At the BEEF-vdW level, Pb2Sn2Zn2Ba3 [No. 8] (remark: doubtful: it includes the strain energy of another functional's geometry) shows a ΔE_f of -0.46 eV/atom. According to r²SCAN+SOC, the (1 1 0) surface plane of TaCrC2 [No. 123] (slab thickness = 8.6 Å) (remark: doubtful) has an electron work function of 4.06 eV. According to AM05, In2Ag6Ni3 [No. 12] (remark: doubtful: it includes the strain energy of another functional's geometry) has a ΔE_f of 0.06 eV/atom. At the r2SCAN level, a neutral N vacancy (next to 2 Ni) in Ca2CoNiN2 [Pmmm] (24-atom cell, from the pure elements) shows a formation enthalpy of 3.06 eV. According to PBEsol, calcium replacing barium (CaBa) in GaZnBa [No. 194] (1 in every 8 substituted) has a ΔE_sub of 0.03 eV. At the LDA level, a neutral phosphorus vacancy (VP) in Ga4PAs3 [No. 115] (32-atom simulation cell, with respect to the elemental phases) (remark: doubtful: it includes the strain energy of another functional's geometry) shows a formation enthalpy of 3.34 eV. At the LAK level, arsenic replacing magnesium (AsMg) in magnesium aluminium oxide (MgAl2O4) [No. 141] (1 in every 4 substituted) (remark: doubtful: it includes the strain energy of another functional's geometry) shows a ΔE_sub of 7.98 eV. According to LDA, a neutral Sc vacancy in YScSb2 [P-3m1] (36-atom cell) has a DOS within ~0.4 eV of E_F of 0.365 states/eV per atom. As measured, MnRbAs (P4/nmm) has a = 4.4 Å (powder, 10.6 K, neutron diffraction). At the PBEsol level, MnRbAs [No. 129] (remark: doubtful: this method may have relaxed the cell to another structure than the given one) shows a lattice parameter along the a axis of 4.059 angstrom and a lattice constant c of 11.34 angstrom. According to r2SCAN, titanium replacing hafnium (TiHf) (next to 6 N) in Nb2Hf2CN3 [No. 123] (1 in every 8 substituted) has a lattice parameter along the a axis of 4.463 angstrom, a lattice constant c of 4.500 angstrom, a mean dopant-site bond length (CN = 6) of 2.213 angstrom and a relative change in volume per atom of -1.006 %. At the r2SCAN level, ZrYGe [No. 139] shows a volume of 22.9 A^3/atom. At the PBEsol level, the (1 0 0) surface plane of GaPd2Sr2 [No. 43] (slab thickness = 5.1 Å) shows an avg. NN distance r_NN of 2.687 angstrom, a slab thickness between the outermost nuclei of 4.400 angstrom and a separation of the closest pair of atoms of 2.441 angstrom. At the vdW-DF2 level, tellurium replacing selenium (TeSe) (site 1 of 3) in Sn2NbS3Se3 [No. 156] (1 in every 12 substituted) shows a DOS within ~0.4 eV of E_F of 0.356 states/eV per atom. According to HSE06, Zn substituting for Au in Heusler ZrAu2In [Fm-3m] (1 in 16) (remark: doubtful) has a ΔE_sub of 0.95 eV. According to revTPSS, Mo2CeCSi2 [No. 123] has a DOS within ~0.4 eV of E_F of 1.177 states/eV per atom. According to r2SCAN, a neutral selenium vacancy (VSe) (next to 1 As) in a sheet of AsSe2 (30-atom simulation cell) (remark: doubtful) has an IP of 5.21 eV. According to rev-vdW-DF2, the (11-20) surface plane of PtCaP [No. 194] (slab thickness = 4.0 Å) (remark: doubtful: it includes the strain energy of another functional's geometry) has an E_surf of 1.25 J/m^2. At the LDA level, the (1 0 0) surface plane of Zn3Pd [No. 139] (slab thickness = 3.7 Å) shows an electron work function of 4.58 eV. At the r2SCAN level, a neutral iridium vacancy (VIr) in IrAsTe [No. 14] (24-atom simulation cell, with respect to the elemental phases) shows a formation enthalpy of 3.44 eV. At the r2SCAN level, Ga substituting for In in Ni3In [P63/mmc] (1 in 6) shows a DOS within ~0.4 eV of E_F of 0.849 states/eV per atom, a spin polarization near the Fermi level of -40.59 %, a total magnetic moment per cell of 4.333 μ_B and a max. atomic spin moment m_s of 0.280 μ_B. At the PBEsol level, Al2Au4Mn [No. 139] shows a lattice parameter along the a axis of 5.807 angstrom and a lattice constant c of 7.022 angstrom. According to r2SCAN, zinc replacing nickel (ZnNi) in Ga4CuNi [No. 69] (1 in every 4 substituted) (remark: doubtful: the k-mesh, or the interpolation on it, may be too coarse) has a lattice parameter along the a axis of 8.566 angstrom, a unit-cell parameter b of 8.425 angstrom and a lattice constant c of 9.934 angstrom. According to r2SCAN, the (1 0 0) surface plane of VYGe [No. 129] (slab thickness = 3.9 Å) has an electron work function of 3.10 eV. At the HSEsol level, the (1 0 0) surface plane of Sn5Mo [No. 140] (slab thickness = 7.1 Å) (remark: doubtful: it includes the strain energy of another functional's geometry) shows an E_surf of 0.92 J/m^2.